Simulation summary

LiHgAs (F$\bar{4}$3m) was studied in PET-OMat-S (machine-learned potential), where its E$_f$ equals -0.31 eV per atom. Within PET-OMAD-S (machine-learned potential), Al$_2$NP (R$\bar{3}$m) is found to have an E$_f$ of -0.56 eV per atom. Zr$_2$HfN$_3$ (P$\bar{3}$m1) was studied in r2SCAN, where its E$_f$ equals -1.93 eV per atom. Within LDA, Ca$_2$Bi (I4/mmm) is found to have an E$_f$ of -0.86 eV per atom. Within vdW-DF-C09, Mg$_2$TeSe (Cm) (remark: doubtful: it includes the strain energy of another functional's geometry) is found to have an E$_f$ of -1.04 eV per atom. In experiments on Rb2PtCl6 (Fm-3m), the formation enthalpy is -1245.6 kJ/mol (298 K). vacancy-ordered double perovskite Rb2PtCl6 (Fm-3m, cubic) was studied in SCAN (remark: doubtful: it includes the strain energy of another functional's geometry), where its E$_f$ equals -1.51 eV per atom. Experimentally, ZrAl2 (C14 Laves, MgZn2 type (hP12), P63/mmc) has a formation enthalpy of -168.9 kJ/mol, or -0.5835 eV/atom (298 K, solution calorimetry in liquid Al). ZrAl$_2$ (P6/mmm) was studied in PET-OMat-S (machine-learned potential), where its E$_f$ equals -0.44 eV per atom. Within r2SCAN, LiAsCl$_6$ (R$\bar{3}$) is found to have an E$_f$ of -0.88 eV per atom. CuRh$_3$ (Pm$\bar{3}$m) was studied in PET-OMAD-S (machine-learned potential), where its E$_f$ equals 0.11 eV per atom. NaAlGe (P4/nmm) was studied in optB88-vdW, where its E$_f$ equals -0.27 eV per atom. Within LDA, TiTaAl$_2$ (P4/mmm) is found to have an E$_f$ of -0.33 eV per atom. MoPd$_3$ (I4/mmm) was studied in PBEsol, where its E$_f$ equals -0.09 eV per atom. Within MS2, InGaAlSb3 (Imm2) (remark: doubtful: it includes the strain energy of another functional's geometry) is found to have an E$_f$ of -0.13 eV per atom. When AlP (F-43m) is measured, the formation enthalpy is -166.5 kJ/mol (single crystal, 298 K). zinc-blende AlP was studied in PBEsol, where its E$_f$ equals -0.57 eV per atom. MoZrTiN$_3$ (I4mm) was studied in PBEsol, where its E$_f$ equals -1.35 eV per atom. LiYS$_2$ (R$\bar{3}$m) was studied in PET-OMAD-S (machine-learned potential), where its E$_f$ equals -1.92 eV per atom. FeAg3 (Pm-3m) was studied in MACE-MPA-0 (machine-learned potential) (remark: not the ground state), where its E$_f$ equals 0.35 eV per atom. Within PBEsol, ordered Rb0.25K0.75Cl (Pm-3m, cubic) is found to have an E$_f$ of -1.98 eV per atom. Ag2Sn (R-3m) was studied in r2SCAN, where its E$_f$ equals 0.12 eV per atom. TaScS$_2$ (P$\bar{6}$m2) was studied in r2SCAN+SOC, where its E$_f$ equals -1.13 eV per atom. Within PET-OMat-S (machine-learned potential), CdSi2 (P-3m1) is found to have an E$_f$ of 0.27 eV per atom. Within r2SCAN, Ca4S3O (Pm-3m) (remark: doubtful: it includes the strain energy of another functional's geometry) is found to have an E$_f$ of -2.46 eV per atom. Experimentally, Mo3Si (Pm-3n) has a formation enthalpy of -118.4 kJ/mol (298 K, thermochemical tables). Within PBE, Cr3Si-type Mo$_3$Si (remark: doubtful: it includes the strain energy of another functional's geometry) is found to have an E$_f$ of -0.30 eV per atom. Within LDA, Sb$_2$Al$_2$P$_3$As (P3m1) is found to have an E$_f$ of -0.03 eV per atom.